MgSe2O5 in Pbcn, neutral O vacancy (site 2 of 3), 32-atom cell
functional: PBE0
theoretical largest energy gap near the Fermi level: 3.619 eV
theoretical energy gap between occupied and unoccupied states: 3.619 eV

ferroelectric orthorhombic ZrO$_2$, fluorine incorporated on the oxygen sublattice (3-fold site), 1 in 16
functional: r2SCAN meta-GGA
theoretical largest energy gap near the Fermi level: 4.264 eV
theoretical energy gap between occupied and unoccupied states: 0.000 eV
expt.: undoped ZrO2 (P21/c): band gap = 5.5 eV

ordered W$_{0.5}$Mo$_{0.5}$Se$_{1.5}$Te$_{0.5}$ in P3m1, trigonal
functional: PBE+D3(BJ)
theoretical largest energy gap near the Fermi level: 0.426 eV
theoretical energy gap between occupied and unoccupied states: 0.426 eV

ordered W$_{0.5}$Mo$_{0.5}$SSe in P-6m2, hexagonal, neutral selenium-on-sulfur antisite defect, 24-atom cell
functional: GFN1-xTB (tight binding)
remark: doubtful: it relaxed to a cell whose proportions differ from the given one's by over 8%
theoretical largest energy gap near the Fermi level: 1.359 eV
theoretical energy gap between occupied and unoccupied states: 1.359 eV
expt.: W0.5Mo0.5SSe (alloy, P63/mmc): optical gap = 1.74 eV (nanostructure, UV-Vis absorbance)

MgTaNbO6 in P42nm
functional: PW91
theoretical largest energy gap near the Fermi level: 2.409 eV
theoretical energy gap between occupied and unoccupied states: 2.409 eV

ordered Sc$_{0.5}$In$_{0.5}$N in C2/m, monoclinic, oxygen incorporated on the nitrogen sublattice (next to 2 In and 4 Sc), 1 in 16
functional: r2SCAN+D3(BJ)-ATM
theoretical largest energy gap near the Fermi level: 1.960 eV
theoretical energy gap between occupied and unoccupied states: 0.000 eV

ordered W$_{0.5}$Mo$_{0.5}$S$_{1.75}$Se$_{0.25}$ in Pm, monoclinic
functional: DFT-LDA
theoretical largest energy gap near the Fermi level: 0.739 eV
theoretical energy gap between occupied and unoccupied states: 0.739 eV

Al6Te2SSe3, Sb substituting for Se (site 2 of 2) in a sheet, 1 in 9
functional: DFT (PBE)
theoretical largest energy gap near the Fermi level: 1.271 eV
theoretical energy gap between occupied and unoccupied states: 0.342 eV